Computed values

According to optB88-vdW, monoclinic Bi3Sb (Cm) (+2.25% uniaxial strain along [100]) (remark: doubtful) has an electronic DOS in a window of about ±0.2 eV centered on the Fermi energy of 0.096 states/eV per atom.
According to DFT-LDA, HfMoN2 (P-3m1) (-1% biaxial strain in the (0001) plane) (remark: doubtful) has an electronic DOS in a window of about ±0.2 eV centered on the Fermi energy of 0.242 states/eV per atom.
According to rigid-ion Morse (force field), monoclinic ordered Ge0.25Si0.75O2 (C2) (+0.8% biaxial strain in the (001) plane) has a V/N of 14.8 Å³ per atom.
At the GGA-PBE level, NbN (Fm-3m) shows a V/N of 10.9 Å³ per atom. As measured, it has a volume of 10.57 Å³/atom (diffraction).
According to HSE, K3P (P63/mmc) has a theoretical E_gap of 0.95 eV.
According to GGA-PBEsol, orthorhombic ordered Ta0.5Nb0.5N (Imm2) has a mh* (harmonic average over directions) of 0.157 mₑ, a modulus of rigidity (Hill average) of 259.7 GPa, an E_Hill of 624.5 GPa, a Poisson's ratio (Voigt–Reuss–Hill average) of 0.202 and a polycrystalline P-wave velocity of 7.690 km/s.
At the GGA-PBEsol level, Al3PAs2 (P3m1) (remark: without LO-TO splitting) shows a highest optical phonon frequency at Γ of 426 cm⁻¹.
According to GGA-PBEsol, Ba4Nb2O9 (P63/m) (+2.4% biaxial strain in the (0001) plane) has a strain component in the direction normal to (0001) of -2.706 %.